Simulation summary

When KGeOsW5Te7 (P1) is calculated with a learned potential, on a structure that the potential relaxed and DFT didn't, the equilibrium volume V0 from ML force field relaxation only (no DFT relaxation) is 24.72 Å³/atom, the MLFF formation energy E_form of the MLFF-optimised structure without DFT re-optimisation is -0.065 eV atom⁻¹ and the ML-potential decomposition energy (negative if stable, structure relaxed by the potential and not by DFT) is 176 meV atom⁻¹.
We ran r2SCAN on La6Rh5 (P-31m) and found that its formation energy is -0.76 eV atom⁻¹.
When Ca4Ga6O12(O2) (Fmm2) is calculated with HSE06, the formation energy is -2.27 eV atom⁻¹.
When CeTlSe2 (R-3m) is calculated with HSE06, the calculated VBM–CBM gap is 2.23 eV.
We ran PBEsol on CaTbFe2Si4 (Pm) (remark: 4f moments left out) and found that its total magnetic moment per atom is 0.00 μB/atom.
When the (103) surface plane of KAs (P2_12_12_1) is calculated with r2SCAN+rVV10, the surface energy γ is 0.36 J/m².
We ran r2SCAN on Ti3Ge (Cmcm) and found that its formation energy is -0.45 eV atom⁻¹.
We ran an optimally tuned hybrid (PBE-based, with a spin-orbit correction) on Zn2Cd2Te3Se (C2) and found that its calculated difference between the minimum direct gap and the fundamental gap with the optimally tuned hybrid functional is 0.00 eV.
We ran the study of adsorption in BEEF-vdW (on RPBE's structures) on the (111) surface plane of fcc nickel and found that its BEEF-vdW ensemble uncertainty in the H adsorption energy is 0.08 eV, its BEEF-vdW ensemble uncertainty in the S adsorption energy is 0.19 eV and its BEEF-vdW ensemble standard deviation of E_ads(H) − E_ads(S) is 0.14 eV.
When the (001) surface of Mo3Au2Si6 (I4/mmm) is calculated with r2SCAN, the electron work function is 4.91 eV.
When V2AlO4 (R3m) is calculated with r2SCAN, the calculated VBM–CBM gap is 0.08 eV.
When Ni3MgLi2O8 (R-3m) is calculated with HSE06, the calculated smallest direct gap is 2.90 eV.
When InPd5Ti3 (P4/mmm) is calculated with r2SCAN, the maximum local magnetic moment is 1.18 μB, the magnetic polarization J is 0.00 T, the magnitude of the spin polarization at the Fermi level is 0.00 % and the E(lowest non-FM order) − E(FM) is -116 meV per magnetic atom.
When α-calcium digermanide is calculated with r2SCAN, the crystal density is 4.37 g/cm3, the formation energy with respect to competing phases is -43 meV atom⁻¹, the E_coh is 3.84 eV atom⁻¹ and the density of states at the Fermi energy is 0.09 per eV per atom.
We ran r2SCAN on Zr3O (P6_322) and found that its elastic shear modulus is 62 GPa and its Young's modulus is 162 GPa.
When ThAl2La6SrN6 (Amm2) is calculated with r2SCAN, the formation energy is -1.23 eV atom⁻¹.
We ran HSE06 on Ir9N2H6As9S9 (P2_1) and found that its calculated smallest direct gap is 1.75 eV.
When Pt8NaSi6 (P4/mmm) is calculated with r2SCAN, the total magnetic moment per atom is 0.00 μB/atom.
We ran r2SCAN on ZnBe3Po4 (P-43m) and found that its volume per atom is 26.9 Å³/atom.
We ran r2SCAN+rVV10 on the (112) surface plane of HgBaSe2 (I4/mcm) and found that its surface energy γ is 0.39 J/m².
When Al3PtNi2La3 (P-62m) is calculated with r2SCAN, the formation energy is -0.69 eV atom⁻¹.
We ran PBEsol on BiY3O3 (C2/m) and found that its volume per atom is 18.4 Å³/atom.
We ran r2SCAN+rVV10 on CoTe3 (P2_1/c) and found that its crystal density is 7.68 g/cm3, its formation energy with respect to competing phases is 41 meV atom⁻¹, its E_coh is 3.23 eV atom⁻¹ and its density of states at the Fermi energy is 0.39 per eV per atom.
When SiSbAs (Pbam) is calculated with HSE06, the calculated VBM–CBM gap is 1.42 eV.
We ran r2SCAN on MgCl2 (P42/mnm) and found that its volume per atom is 21.9 Å³/atom. Experiment gives MgCl2 (P-3m1) a volume of 22.68 Å³/atom (diffraction).
When ReCu2O5 (P-1) is calculated with r2SCAN, the volume per atom is 13.4 Å³/atom.
When the (230) surface of Cd4SeS3 (Pmn21) is calculated with r2SCAN+rVV10, the surface energy γ is 0.51 J/m².
We ran r2SCAN+rVV10 on the (101) surface plane of BiCe2O6 (I4/mmm) and found that its surface energy γ is 1.12 J/m².
We ran r2SCAN on the (20-21) surface plane of Al3Co (P6_3/mmc) (NSP calculation) and found that its electron work function is 4.09 eV.
When the (111) surface plane of LiNa2Sb (F-43m) is calculated with r2SCAN+rVV10, the surface energy γ is 0.45 J/m².
When LaSiC6 (P6/mmm) is calculated with r2SCAN+D4, the volume per atom is 12.2 Å³/atom.
When WSi2O6 (C2/c) is calculated with the spin-polarised Bethe-Salpeter equation (on G0W0's levels from HSE06), the Edd (lowest exciton, BSE) is 0.27 eV.